First-principles data

Calculations on wurtzite beryllium telluride in P63mc (-1.2% biaxial strain in the (0001) plane) with GW (G0W0 from LDA) yield a computed minimum direct energy gap of 3.877 eV. Experiment gives unstrained BeTe (F-43m) a smallest direct gap of 4.1 eV (298 K).

With PBE, we obtain for AlSc4Y2N7 in Imm2 an a-axis lattice constant of 3.233 Å, a b-axis lattice constant of 4.634 Å, a length of lattice vector c of 22.69 Å, a calculated density of 4.715 g/cm^3, a mean distance to the closest neighbouring atom of 2.240 Å and a shortest center-to-vertex distance in the N coordination polyhedron of 2.140 Å.

Calculations on hexagonal boron nitride with LDA yield a volume of 8.7 Å³ per atom. When it is measured, the volume is 9.04 Å³/atom (diffraction).

With HSE06@PBE, we obtain for Li2BiAsF12 in P-1 (+1% uniaxial strain along [001]) a computed band gap E_g of 4.90 eV.

With PBE, we obtain for rubidium bromide in Fm-3m (on the lattice of RbI) an effective mass of electrons of 0.43 m_0.

With PBE, we obtain for W2GaCuO8 in P2 (-2% uniaxial strain along [100]) (remark: doubtful) a reciprocal of the direction-averaged inverse hole effective mass of 3.035 m_0.

Calculations on ordered Ge0.5Si2.5N4 in R-3m (-3% biaxial strain in the (0001) plane) with PET-OMat-S (machine-learned potential) yield a volume of 8.3 Å³ per atom.

Calculations on Al2BP3 in I-4m2 with HSE06 yield a computed band gap E_g of 1.58 eV.

Calculations on Au2Th in P6/mmm with r2SCAN yield an a-axis lattice constant of 4.776 Å, a length of lattice vector c of 3.451 Å, a calculated density of 15.24 g/cm^3, a mean distance to the closest neighbouring atom of 2.923 Å, a shortest center-to-vertex distance in the Au coordination polyhedron of 2.758 Å and a distance from gold to the furthest atom in its first coordination sphere of 2.758 Å. As measured, Au2Th (P6/mmm) has a = 4.747, c = 3.421 Å (diffraction).

With PET-MAD-S 1.6 (machine-learned potential), we obtain for TlScGe in F-43m a formation enthalpy of 0.23 eV per atom.

Calculations on TiLi5NAs2 in P4/mmm with PBEsol yield a bulk modulus B of 67 GPa.

With HSE06@PBE, we obtain for Al2SeS in P-6m2 (on the lattice of Ga2SeS) a computed minimum direct energy gap of 2.926 eV.